DFT results

Compound	Space group	Case	measured	Functional	Remark	Result
Ge-I	-	-	shear modulus 55.3 GPa, Young's modulus 138 GPa, C11 128.8 GPa (300 K), C12 47.9 GPa (single crystal, 293 K, ultrasonic), C44 67.7 GPa (diamond structure, 298 K)	SevenNet-l3i5 (machine-learned potential)	-	GH 26.85 GPa; aggregate Young's modulus Y (VRH) 70.11 GPa; stiffness matrix element C11 92.50 GPa; stiffness matrix element C12 43.94 GPa; stiffness matrix element C44 28.71 GPa
monoclinic VHfSe₄	Pc	+0.75% biaxial strain in the (001) plane	-	SevenNet-l3i5 (machine-learned potential)	-	strain energy 0.701 meV atom⁻¹; mean in-plane stress σ∥ (positive = tensile) 0.675 GPa
rhombohedral Al₂Bi₂EuO₇	R32	-	-	PBE+U	-	length of lattice vector a 5.503 Å; unit-cell parameter c 23.69 Å
orthorhombic GeSc₂SeTe₃	Imm2	-	-	DFT (PBE)	-	mean atomic volume 28 Å³/atom
monoclinic Al₃Ga₂Sc₂N₇	Cm	-	-	DFT (PBEsol)	-	calculated Eg (direct) 2.428 eV
cubic CdSe	Fm3̄m	-	-	r2SCAN+rVV10	doubtful	density of states within about 0.2 eV of the Fermi energy 0.066 states/eV per atom
vacancy-ordered double perovskite Rb2SnBr6	Fm-3m	at 2 GPa	-	DFT (PBEsol)	doubtful	static dielectric constant 7
beta-quartz GeO2	P6222	-	GeO2 (rutile, P42/mnm): band gap 4.68 eV	DFT (PBE)	-	calculated Eg (direct) 2.857 eV
hexagonal SnTlIn₂Ti₁₂	P6̄m2	-	-	PW91	-	density of states within about 0.4 eV of the Fermi energy 1.209 states/eV per atom
trigonal ordered In₀.₅Ga₀.₅Sb	P3m1	on the lattice of InAlSb2	unstrained In0.5Ga0.5Sb (alloy, F-43m): band gap 0.43 eV	SCAN	-	calculated bandgap 0.0 eV
monoclinic Al₅ScN₆	C2/m	-	-	DFT-LDA	-	⟨ε∞⟩ 6.068; n∞ (orientational average) 2.463
NbP	I41md	-	C44 109 GPa (tetragonal non-centrosymmetric, single crystal, 77 K, ultrasound pulse-echo)	PET-OMAD-S (machine-learned potential)	-	stiffness matrix element C44 91.17 GPa; Poisson's ratio νH in the Hill approximation 0.276; longitudinal sound velocity vl (polycrystalline) 6.752 km/s; transverse acoustic velocity vT in polycrystalline form 3.757 km/s; θD from elastic constants 498.8 K